{"compound": "intermetallic TiCu2", "space_group": "Cmcm", "method": "r²SCAN", "mean atomic volume [Å³/atom]": 13}
{"compound": "indium gallium aluminum antimonide InGa2Al3Sb6", "space_group": "P3m1", "system": "at 4 GPa", "method": "LDA", "mean atomic volume [Å³/atom]": 28}
{"compound": "intermetallic LaAgAu3In", "space_group": "R3m", "method": "MACE-MPA-0 (machine-learned potential)", "mean atomic volume [Å³/atom]": 22}
{"compound": "Ge2N2O", "space_group": "Cmc21", "system": "+2% uniaxial strain along [010]", "method": "PBEsol", "remark": "without LO-TO splitting", "highest optical phonon frequency at Γ [cm^-1]": 880}
{"compound": "CsLiGeF6", "space_group": "P312", "method": "SOGGA11", "remark": "doubtful: it includes the strain energy of another functional's geometry", "enthalpy of formation [eV atom⁻¹]": -2.5}
{"compound": "Zn2Ga2O5", "space_group": "R3m", "system": "+1.5% biaxial strain in the (10-10) plane", "method": "r²SCAN+D4", "E_strain [meV atom⁻¹]": 3.541, "average in-plane stress (σxx + σyy)/2 (tensile > 0) [GPa]": 3.497}
{"compound": "K5CuSb2", "space_group": "R-3m", "method": "evGW0@r²SCAN", "theoretical Eg^dir [eV]": 2.015}
{"compound": "BaCoAsO6", "space_group": "P312", "method": "PBEsol+SOC", "largest local magnetic moment (spin contribution) [μ_B]": 1.184, "maximum magnitude of the site-projected orbital moment [μ_B]": 0.037}
{"compound": "magnesium tin sulfide MgSnS2", "space_group": "P63mc", "method": "r²SCAN+rVV10+SOC", "mean atomic volume [Å³/atom]": 25}
{"compound": "sodium lithium rhodium chloride Na2LiRhCl6", "space_group": "R3", "system": "-0.8% uniaxial strain along [0001]", "method": "vdW-DF", "mean atomic volume [Å³/atom]": 25}
{"compound": "vanadium lead bromide VPb2Br6", "space_group": "C2/m", "method": "r²SCAN", "remark": "doubtful: it includes the strain energy of another functional's geometry", "enthalpy of formation [eV atom⁻¹]": -1.2}
{"compound": "SnGeSe4", "space_group": "C2/m", "system": "-1.5% biaxial strain in the (100) plane", "method": "PET-OMAD-S+D3(BJ) (machine-learned potential)", "E_strain [meV atom⁻¹]": 3.119, "average in-plane stress (σxx + σyy)/2 (tensile > 0) [GPa]": -1.575}
{"compound": "AgGaSeTe", "space_group": "Cc", "system": "at 1.5 GPa", "method": "PBEsol", "lowest zone-centre optic mode frequency (negative when imaginary) [cm^-1]": 23.78}
{"compound": "B3P2Sb", "space_group": "P3m1", "method": "evGW@r²SCAN", "theoretical Eg^dir [eV]": 1.944}
{"compound": "Al2BP2As", "space_group": "P3m1", "method": "r²SCAN", "electron effective mass [m₀]": 0.35}
{"compound": "intermetallic Hf4Cr", "space_group": "I4/m", "system": "on the lattice of Hf4W", "method": "r²SCAN", "remark": "without LO-TO splitting", "highest optical phonon frequency at Γ [cm^-1]": 221}
{"compound": "Ba4Pt", "space_group": "Pm-3m", "method": "SevenNet-0 (machine-learned potential)", "remark": "without LO-TO splitting", "highest optical phonon frequency at Γ [cm^-1]": 68}
{"compound": "bismuth rhodium iodide BiRhI6", "space_group": "C2", "system": "-2.25% uniaxial strain along [100]", "method": "HSE06+D3(BJ)", "lowest zone-centre optic mode frequency (negative when imaginary) [cm^-1]": 22.66}
{"compound": "BeZn4S5", "space_group": "I-4m2", "system": "-1.2% biaxial strain in the (001) plane", "method": "PBEsol", "theoretical band gap Eg [eV]": 2.5}
{"compound": "intermetallic Zr3CuAl3Sn2", "space_group": "P-62m", "method": "HSE06", "theoretical band gap Eg [eV]": 0.0}
{"compound": "magnesium germanium phosphide", "space_group": "P-4m2", "method": "PBEsol", "mean atomic volume [Å³/atom]": 22}
{"compound": "lanthanum gold germanide LaAuGe", "space_group": "P-6m2", "method": "PBEsol", "mean atomic volume [Å³/atom]": 23, "measured": "LaAuGe (P63mc): volume 23.45 Å³/atom (diffraction)"}
{"compound": "intermetallic Ni4AuSn3", "space_group": "P4/mmm", "method": "r²SCAN", "electronic DOS in a window of about ±0.2 eV centered on the Fermi energy [states/eV per atom]": 0.421}
{"compound": "AgZnInSeS2", "space_group": "P1", "method": "r²SCANh", "theoretical band gap Eg [eV]": 1.3}
{"compound": "HfMoZrCN2", "space_group": "Cmcm", "system": "at 4 GPa", "method": "PBEsol", "mean atomic volume [Å³/atom]": 11}
{"compound": "Na4AuI2Cl", "space_group": "P2/m", "method": "PBEsol+D3", "enthalpy of formation [eV atom⁻¹]": -1.3}
{"compound": "Ca2AuO2Br", "space_group": "R-3m", "method": "r²SCAN", "enthalpy of formation [eV atom⁻¹]": -2.3}
{"compound": "Cs2RbTlPd2S4", "space_group": "Cm", "system": "+1.12% shear strain between [001] and [010]", "method": "r²SCAN", "lowest zone-centre optic mode frequency (negative when imaginary) [cm^-1]": 34.10, "mean electronic dielectric constant ε∞": 6.228, "n_avg (long-wavelength limit, mean over directions)": 2.495}
{"compound": "B1 cadmium oxide", "system": "+1.2% biaxial strain in the (001) plane", "method": "HSE06", "remark": "doubtful", "theoretical band gap Eg [eV]": 0.8, "measured": "unstrained CdO (Fm-3m): optical gap 2.1 eV (mostly optical values, may exceed electronic gap)"}
{"compound": "TiSi2C3", "space_group": "P3m1", "system": "at 15 GPa", "method": "r²SCAN", "remark": "without LO-TO splitting", "highest optical phonon frequency at Γ [cm^-1]": 904}
{"compound": "TiNb2CN2", "space_group": "P-3m1", "method": "r²SCAN", "mean atomic volume [Å³/atom]": 11}
{"compound": "lanthanum lutetium scandium oxide La2LuScO6", "space_group": "P21/c", "method": "HSE06+BSE", "n_BSE(589 nm)": 2.121}